| Crystal | Symmetry | Case | Functional | Result | observed |
|---|---|---|---|---|---|
| (11-20) Mg2PCl surface | P-6m2 | film thickness 6.7 Å | PBE0@PBE | calculated band gap 3.13 eV | - |
| Ag2Mg2CO | R3m | N at the C position (N_C), -0.8% biaxial strain in the (0001) plane (indexed on the ordered cell), 1 in 4 | GGA-PBEsol | substitution energy -2.87 eV | - |
| HgZnTe2 | P3m1 | neutral Hg-on-Te antisite (next to 3 Hg and 1 Zn), 36-atom cell | PBE0 | calculated widest gap near the Fermi level 1.761 eV; calculated gap between filled and empty levels 1.761 eV | - |
| MnGaGe | P4/nmm | (100) surface, 9.9 Å film | GGA-PBE | mean distance to the nearest neighbour 2.497 Å; distance between the film's outermost nuclei 8.319 Å; shortest distance between two atoms 2.451 Å | - |
| orthorhombic CsAlH4 | - | Co at the Al position (Co_Al), on 1 of 4 sublattice sites | GGA-PBE | calculated widest gap near the Fermi level 2.268 eV; calculated gap between filled and empty levels 2.268 eV | - |
| (110) ZnTe surface | - | film thickness 8.5 Å | DFT-LDA | ionization energy 5.30 eV | ionisation energy 5.76 eV ((110) face) |
| rock-salt TiC | Fm-3m | (001) surface, 6.5 Å film | GGA-PBE | density of states within about 0.2 eV of the Fermi level 0.190 states/eV per atom | - |
| α-Bi2Se3 | - | two-dimensional crystal, 2 monolayers | GGA-PBE | calculated band gap 0.50 eV | Bi2Se3 (tetradymite-type layered, R-3m): optical gap 0.58 eV (few layers, film, 4 layers, optical absorption) |
| TiSnTe4 | P2/m | - | PBE+D3(BJ) | density of states within about 0.4 eV of the Fermi level 0.597 states/eV per atom | - |
| BiCuSeO | P4/nmm | (100) surface, 7.8 Å film | TPSS | ionization energy 4.17 eV | - |
| W2Mo2STe7 | Pm | two-dimensional crystal, thickness 1 layer | optB88-vdW | density of states within about 0.2 eV of the Fermi level 0.289 states/eV per atom | - |
| Au3PS3 | R3c | - | AM05 | volume 21.0 Å³ per atom | - |